According to hybrid DFT (HSE06), Cu2Se2Sr (space group No. 164) has a lattice constant a of 4.198 Å, a lattice constant c of 7.026 Å, a density of 5.771 g/cm³ and a mean distance to the nearest neighbour of 2.630 Å.
According to TPSS, C2GeSnV2 (space group No. 156) (remark: doubtful: it includes the strain energy of another functional's geometry) has a formation energy of 0.64 eV per atom.
According to SevenNet-l3i5 (machine-learned potential), L12 CrNi3 (space group Pm-3m) has a volume of 11.1 Å³ per atom.
Experimentally, CuGaS2 (I-42d) has a volume of 18.72 Å³/atom (diffraction). At the DFT (r2SCAN) level, CuAu-type CuGaS2 shows a volume of 18.6 Å³ per atom.
At the HSE03 level, CuGa5Zr (space group No. 123) shows a theoretical band gap of 0.00 eV.
At the PET-OMAD-S (machine-learned potential) level, AuCaSrZn (space group No. 38) shows a volume of 27.1 Å³ per atom.
At the DFT (r2SCAN) level, Ga3SSe (space group No. 10) shows a mean distance from the Ga site to its 6 nearest neighbours of 2.753 Å.
According to r²SCAN+SOC, FrCs2I2Br (space group Cm) (remark: doubtful: it includes the strain energy of another functional's geometry) has a formation energy of -1.93 eV per atom.